First-principles data

Task: estimate the DFT-PBEsol result for InGa3P3As (R3m) (-1.5% biaxial strain in the (0001) plane, other dimensions held) (remark: without LO-TO splitting).
Answer: ω<sub>max</sub>(Γ) 371 cm-1

Q: What does DFT (r2SCAN) give for orthorhombic Ba<sub>2</sub>PtAu (Amm2) (at p = 1.5 GPa) (remark: without LO-TO splitting)?
A: The ω<sub>max</sub>(Γ) is 112 cm-1.

Task: estimate the DFT-PBEsol result for tetragonal Ti<sub>2</sub>Pt<sub>2</sub>Ni<sub>2</sub>InAl (P-4m2) (at p = 6 GPa) (remark: without LO-TO splitting).
Answer: ω<sub>max</sub>(Γ) 348 cm-1

Task: estimate the DFT (r2SCAN) result for Ti5Ga (Cmmm) (+2% uniaxial strain along [001]) (remark: without LO-TO splitting).
Answer: ω<sub>max</sub>(Γ) 262 cm-1

Q: What does DFT (r2SCAN) give for MgCd2Se3 (P-3m1) (remark: without LO-TO splitting)?
A: The ω<sub>max</sub>(Γ) is 266 cm-1.

Task: estimate the DFT (r2SCAN) result for hexagonal Ru<sub>2</sub>Si (P-62m) (at the lattice parameters of Co<sub>2</sub>Si) (remark: without LO-TO splitting).
Answer: ω<sub>max</sub>(Γ) 653 cm-1

Task: estimate the r2SCAN+D3(BJ) result for BiTeF (P3m1) (+1.6% uniaxial strain along [11-20], other dimensions held) (remark: without LO-TO splitting).
Answer: ω<sub>max</sub>(Γ) 175 cm-1

Task: estimate the DFT-PBEsol result for orthorhombic RuIr<sub>5</sub> (Cmmm) (+3% (001) biaxial strain, out-of-plane dimension fixed) (remark: without LO-TO splitting).
Answer: ω<sub>max</sub>(Γ) 190 cm-1

Q: What does hybrid DFT (HSE06) give for Ta2TiSiC4 (P3m1) (remark: without LO-TO splitting)?
A: The ω<sub>max</sub>(Γ) is 744 cm-1.

Q: What does DFT-PBEsol give for trigonal RbPtO<sub>6</sub>Br (P312) (at the lattice parameters of RbPtO<sub>6</sub>I) (remark: without LO-TO splitting)?
A: The ω<sub>max</sub>(Γ) is 661 cm-1.

Q: What does PET-OMat-S (machine-learned potential) give for trigonal Ga<sub>3</sub>AlN<sub>3</sub>As (P3m1) (remark: without LO-TO splitting)?
A: The ω<sub>max</sub>(Γ) is 693 cm-1.

Task: estimate the hybrid DFT (HSE06) result for NiAs-type IrSn (P6<sub>3</sub>/mmc) (+0.5% (11-20) biaxial strain) (remark: without LO-TO splitting).
Answer: ω<sub>max</sub>(Γ) 175 cm-1

Task: estimate the DFT-PBEsol result for orthorhombic FrK<sub>4</sub>Br<sub>5</sub> (Immm) (remark: without LO-TO splitting).
Answer: ω<sub>max</sub>(Γ) 138 cm-1

Task: estimate the hybrid DFT (HSE06) result for tetragonal Y<sub>2</sub>CuZnAs<sub>2</sub>O<sub>2</sub> (P-4m2) (+1.6% (110) biaxial strain) (remark: without LO-TO splitting).
Answer: ω<sub>max</sub>(Γ) 541 cm-1

Task: estimate the r2SCAN+D3(BJ)-ATM result for cubic Rb<sub>2</sub>PdH<sub>6</sub> (Fm-3m) (remark: without LO-TO splitting).
Answer: ω<sub>max</sub>(Γ) 1971 cm-1

Q: What does PET-OMAD-S (machine-learned potential) give for orthorhombic TiIn (Pmma) (remark: without LO-TO splitting)?
A: The ω<sub>max</sub>(Γ) is 231 cm-1.

Q: What does DFT (r2SCAN) give for In3GaAs3Sb (Pm) (+1.5% uniaxial strain along [001], other dimensions held) (remark: without LO-TO splitting)?
A: The ω<sub>max</sub>(Γ) is 220 cm-1.

Q: What does r2SCAN+D3(BJ)-ATM give for Ba3Hf2O7 (I4/mmm) (+1.5% biaxial strain in the (100) plane) (remark: without LO-TO splitting)?
A: The ω<sub>max</sub>(Γ) is 647 cm-1.

Q: What does PET-MAD-S 1.6 (machine-learned potential) give for tetragonal Zr<sub>5</sub>Pt<sub>3</sub> (P-4m2) (remark: without LO-TO splitting)?
A: The ω<sub>max</sub>(Γ) is 259 cm-1.

Q: What does hybrid DFT (HSE06) give for L10 FePt (P4/mmm) (at 12 GPa) (remark: without LO-TO splitting)?
A: The ω<sub>max</sub>(Γ) is 270 cm-1.

Q: What does DFT (r2SCAN) give for wolframite-type scandium tantalate (P2/c) (+2% [100] uniaxial strain) (remark: without LO-TO splitting)?
A: The ω<sub>max</sub>(Γ) is 823 cm-1.

Q: What does DFT-PBEsol give for hexagonal TiSn (P6<sub>3</sub>/mmc) (remark: without LO-TO splitting)?
A: The ω<sub>max</sub>(Γ) is 273 cm-1.

Task: estimate the DFT-PBEsol result for perovskite potassium zinc fluoride (Pm-3m) (+3% (001) biaxial strain, out-of-plane dimension fixed) (remark: without LO-TO splitting).
Answer: ω<sub>max</sub>(Γ) 406 cm-1
Experimentally, unstrained KZnF3 (Pm-3m) has a highest zone-centre phonon of 408.1 cm⁻¹ (single crystal, infrared reflectivity at room temperature).

Q: What does DFT-PBEsol give for tetragonal CaScPt<sub>2</sub>Zn (I-4m2) (remark: without LO-TO splitting)?
A: The ω<sub>max</sub>(Γ) is 260 cm-1.